Simulation summary

orthorhombic BeZn<sub>7</sub>Te<sub>8</sub> [Amm2, orthorhombic], Cd<sub>Zn</sub> (site 2 of 4), substitution level 1/14 by LDA -> computed widest gap near the Fermi level 1.212 eV, computed gap between filled and empty levels 1.212 eV
triclinic Pb<sub>4</sub>AsI<sub>5</sub> [P-1, triclinic], As<sub>i</sub><sup>×</sup>, 30-site supercell by HSE06 -> computed widest gap near the Fermi level 0.473 eV, computed gap between filled and empty levels 0.000 eV
orthorhombic Na<sub>2</sub>UO<sub>4</sub> [Pbam, orthorhombic], Ca<sub>Na</sub>, substitution level 1/8 by HSE06 -> computed widest gap near the Fermi level 2.352 eV, computed gap between filled and empty levels 0.050 eV, net spin moment of the cell 1 μB, largest spin moment on one atom 0.391 μB
Ga4Al3P4As3 [Imm2] by HSE06 -> computed widest gap near the Fermi level 1.841 eV, computed gap between filled and empty levels 1.841 eV
Ca2AsH [Cmcm], Pb substituting for Ca (12-fold site), 1 in 16 by B3LYP+SOC -> computed widest gap near the Fermi level 2.153 eV, computed gap between filled and empty levels 2.153 eV
tetragonal BaCrO<sub>4</sub> [I4<sub>1</sub>/amd, tetragonal] by r2SCAN -> computed widest gap near the Fermi level 2.666 eV, computed gap between filled and empty levels 2.666 eV; vs observed: BaCrO4 (Pnma): optical gap = 2.63 eV (at an unstated temperature)
trigonal CsGeO<sub>6</sub>I [P312, trigonal], V<sub>O</sub><sup>×</sup>, 27-site supercell by revPBE0 -> computed widest gap near the Fermi level 4.566 eV, computed gap between filled and empty levels 4.566 eV
monoclinic Sc<sub>4</sub>In<sub>3</sub>AlN<sub>8</sub> [Pm, monoclinic] by DD-RSH-CAM -> computed widest gap near the Fermi level 2.568 eV, computed gap between filled and empty levels 2.568 eV
scheelite-type YVO<sub>4</sub>, Ge<sub>V</sub>, substitution level 1/4 by DD-r²SCANH -> computed widest gap near the Fermi level 4.023 eV, computed gap between filled and empty levels 0.000 eV, net spin moment of the cell 1 μB, largest spin moment on one atom 0.172 μB; vs observed: undoped YVO4 (I41/amd): band gap = 3.78 eV (optical absorption)
hexagonal ordered InSe<sub>0.75</sub>S<sub>0.25</sub> [P-6m2, hexagonal] by LDA -> computed widest gap near the Fermi level 0.229 eV, computed gap between filled and empty levels 0.229 eV
tetragonal CoCr<sub>2</sub>O<sub>4</sub> [I4<sub>1</sub>/amd, tetragonal] by r2SCAN (remark: doubtful: two programs disagree under PBEsol) -> computed widest gap near the Fermi level 1.580 eV, computed gap between filled and empty levels 1.580 eV; vs observed: CoCr2O4 (Fd-3m): band gap = 2.5 eV (single crystal, 10 K, optical conductivity onset from reflectivity)
orthorhombic ordered Ba<sub>0.25</sub>Sr<sub>0.75</sub>O [Cmmm, orthorhombic], Pb<sub>Ba</sub>, substitution level 1/4 by PBEsol -> computed widest gap near the Fermi level 2.380 eV, computed gap between filled and empty levels 2.380 eV
monoclinic Cd<sub>2</sub>Hg<sub>4</sub>Se<sub>3</sub>Te<sub>3</sub> [Cm, monoclinic], V<sub>Te</sub><sup>×</sup> (next to 1 Cd and 3 Hg), 36-site supercell by HSE12s -> computed widest gap near the Fermi level 1.105 eV, computed gap between filled and empty levels 1.105 eV
monoclinic Na<sub>2</sub>CaZn<sub>2</sub>O<sub>4</sub> [C2/m, monoclinic] by HISS -> computed widest gap near the Fermi level 4.277 eV, computed gap between filled and empty levels 4.277 eV
monoclinic ZrTiGe<sub>4</sub>O<sub>12</sub> [C2, monoclinic], Ti<sub>i</sub><sup>×</sup>, 36-site supercell by PBEsol (remark: doubtful) -> computed widest gap near the Fermi level 2.467 eV
rhombohedral KTlO<sub>2</sub> [R-3m, rhombohedral], S<sub>O</sub>, substitution level 1/26 by HSE06 -> computed widest gap near the Fermi level 2.044 eV, computed gap between filled and empty levels 2.044 eV